| Compound | Space group | System | Method | Remark | Result | experiment |
|---|---|---|---|---|---|---|
| Cs3NiS3 | P63/m | - | DFT (r2SCAN) | - | net magnetization 0.00 μB/atom | - |
| MnFeAsO6 | P-42_1m, no. 113 | - | DFT (r2SCAN) | - | volume per atom 9.5 A^3/atom | - |
| YScMn4 | F-43m, no. 216 | - | DFT (r2SCAN) | - | largest site-resolved magnetic moment 3.76 μB; saturation magnetic polarisation Js 0.00 T; unsigned degree of spin polarisation at EF 0.0 %; energy of the lowest non-ferromagnetic order relative to the ferromagnetic state -254 meV per magnetic atom | - |
| MnWF5 | I-4, no. 82 | - | r²SCAN+U | - | volume per atom 15.2 A^3/atom | - |
| CsTl3Te4 | I422 | - | hybrid DFT (HSE06) | - | calculated lowest direct bandgap 1.41 eV | - |
| ScSbTe | P4/nmm | - | DFT (r2SCAN) | - | D_calc 6.36 g/cm³; signed distance to the hull of all other phases (positive above) 81 meV/atom; E_coh per atom 3.92 eV atom⁻¹; DOS at the Fermi level 0.18 per eV per atom | - |
| rhombohedral LaGaO3 | - | - | a fit to the RPA's screening (on r²SCAN's bands) | - | range-separation parameter of the model dielectric function 1.50 Å⁻¹ | - |
| CePtSi2 | Cmcm, no. 63 | - | DFT (r2SCAN) | - | largest site-resolved magnetic moment 0.87 μB; saturation magnetic polarisation Js 0.00 T; unsigned degree of spin polarisation at EF 0.0 %; energy of the lowest non-ferromagnetic order relative to the ferromagnetic state -14 meV per magnetic atom | ordered moment 0.45 μB (CeNiGe2-type orthorhombic, powder, for Ce, 0.3 K, neutron diffraction) |
| double perovskite LiLa2TaO6 | - | - | hybrid DFT (HSE06) | - | net magnetization 0.00 μB/atom | - |
| BeH2B2O5 | P1, no. 1 | - | HSE06, on the structure from r²SCAN0 | - | HSE06 electronic dielectric constant 2.78 | - |
| monoclinic Dy2O3 | C2/m | - | hybrid DFT (HSE06) | 4f levels left out | calculated lowest direct bandgap 5.76 eV | Dy2O3 (Ia-3): band gap 4.9 eV (optical edge) |
| spinel CoCr2O4 | Fd-3m | - | r²SCAN+rVV10 | - | largest site-resolved magnetic moment 2.41 μB; saturation magnetic polarisation Js 0.49 T; energy of the lowest non-ferromagnetic order relative to the ferromagnetic state -86 meV per magnetic atom | saturation moment per atom 0.0257 μB (spinel, 0 K) |
| Cs2PbAuF6 | Fm-3m, no. 225 | - | DFT (r2SCAN) | - | net magnetization 0.00 μB/atom | - |
| EuNiPt | P6_3/mmc, no. 194 | - | DFT-PBE | - | E_form -0.60 eV atom⁻¹ | - |
| V5O12 | Imm2 | - | r²SCAN+U | - | net magnetization 0.00 μB/atom | - |
| Rh2B3 | C2/m, no. 12 | treated as non-magnetic | DFT (r2SCAN) | - | volume per atom 9.7 A^3/atom | - |
| TlSH | Cmcm, no. 63 | - | r²SCANh | - | calculated lowest direct bandgap 1.91 eV; calculated Eg^SOC 1.24 eV; D_calc 5.88 g/cm³; signed distance to the hull of all other phases (positive above) 17 meV/atom | - |
| BaCrF4 | R-3, no. 148 | transition: Curie | r²SCAN+U fit to orders, Monte Carlo | - | Curie temperature from energy mapping 54 K | - |
| BiGaO3 | Pcca, no. 54 | - | r²SCAN+rVV10 | - | calculated lowest direct bandgap 2.43 eV | - |
| Tm2Ge(TeO6)(TeO3)2 | P3, no. 143 | - | r²SCAN+rVV10 | 4f moments left out | net magnetization 0.00 μB/atom | - |
| Ra2AcBiO6 | R-3, no. 148 | - | r²SCANh | - | calculated lowest direct bandgap 3.83 eV; D_calc 9.02 g/cm³; signed distance to the hull of all other phases (positive above) -76 meV/atom | - |
| Cs2CdCrCl6 | I4/mmm, no. 139 | - | r²SCAN+rVV10 | - | largest site-resolved magnetic moment 3.41 μB; saturation magnetic polarisation Js 0.17 T; energy of the lowest non-ferromagnetic order relative to the ferromagnetic state 11 meV per magnetic atom | - |
| LiNdSe2 | R-3m, no. 166 | - | hybrid DFT (HSE06) | 4f levels left out | calculated lowest direct bandgap 3.09 eV | - |
| Cs3Mn5O12 | Pm | - | r²SCAN+U | - | E_form -1.82 eV atom⁻¹ | - |
| GdMg2Ag4 | I4/mmm, no. 139 | - | DFT (r2SCAN) | the magnetic order is undecided | largest site-resolved magnetic moment 7.17 μB; saturation magnetic polarisation Js 0.64 T; unsigned degree of spin polarisation at EF 11 %; energy of the lowest non-ferromagnetic order relative to the ferromagnetic state 1 meV per magnetic atom | - |
| NiCoMn2Se4 | P1 | - | DFT (r2SCAN) | - | E_form -0.59 eV atom⁻¹ | - |
| SrSmCuSe3 | Cmcm, no. 63 | - | DFT-PBE | - | D_calc 5.83 g/cm³; signed distance to the hull of all other phases (positive above) -36 meV/atom | - |
| MnPt2Zn | P4/mmm, no. 123 | double counting: fixed, kelvin: 600 | PBEsol+DMFT at 600 K with a fixed double counting, paramagnetic | - | PM-state E_gap (DMFT) 0.0 eV; largest long-lived local moment along one axis in paramagnetic DMFT 3.9 μB; largest instantaneous local magnetic moment along one axis from DMFT 4.04 μB | - |
| Sr3P4 | Fdd2, no. 43 | - | r²SCAN+rVV10 | - | D_calc 3.56 g/cm³; signed distance to the hull of all other phases (positive above) -21 meV/atom; E_coh per atom 4.02 eV atom⁻¹ | - |
| KCuSe | P6_3/mmc, no. 194 | - | hybrid DFT (HSE06) | - | net magnetization 0.00 μB/atom | - |
| FeMoTeO6 | P2_12_12, no. 18 | - | r²SCAN+U | - | lower of the donor d fraction at the top of the valence band and the acceptor d fraction at the bottom of the conduction band 48 % | - |
| UTi2 | R3m | - | r²SCAN+D4 | - | largest site-resolved magnetic moment 1.22 μB; saturation magnetic polarisation Js 0.00 T; unsigned degree of spin polarisation at EF 0.0 %; energy of the lowest non-ferromagnetic order relative to the ferromagnetic state -5 meV per magnetic atom | - |